DFT results

Formula, Space group, System, Theory, Remark, Result, observed
Al2CS, P-4m2, -, v2-sregTM, -, CBM effective mass 0.28 m₀, -
8H-SiC, P63mc, +1% biaxial strain in the (0001) plane, HSE12s, -, "computed direct gap Eg,dir 3.902 eV", "unstrained SiC (3C, F-43m): smallest direct gap 6.0 eV (298 K)"
ordered AlP0.625Sb0.375, Pm, -, ωB97X, -, "computed direct gap Eg,dir 5.291 eV", -
BiCl6In2Rb, R3, -, DFT (PBEsol), -, static k value 14, -
CsK2Au3Bi2, R-3m, -, DFT (PBEsol), without LO-TO splitting, highest Γ-point phonon frequency 161 cm^-1, -
NbNi8V3, Immm, "+1% biaxial strain in the (001) plane, other dimensions held", CHGNet 0.3.0 (machine-learned potential), -, lowest q = 0 optical phonon frequency ν_opt (minus sign if imaginary) -77.82 cm^-1, -
CoWF6, R-3, -, DFT (PBEsol), doubtful, ρ_calc 5.418 g/cc; a-axis length 5.218 angstrom; c-axis length 13.91 angstrom; avg. NN distance at the Co site (6 neighbors) 2.029 angstrom, -
KO3Ta, Pm-3m, -, LAK, -, volume per atom 13 Å^3/atom, "volume 12.69 Å³/atom (298 K, diffraction)"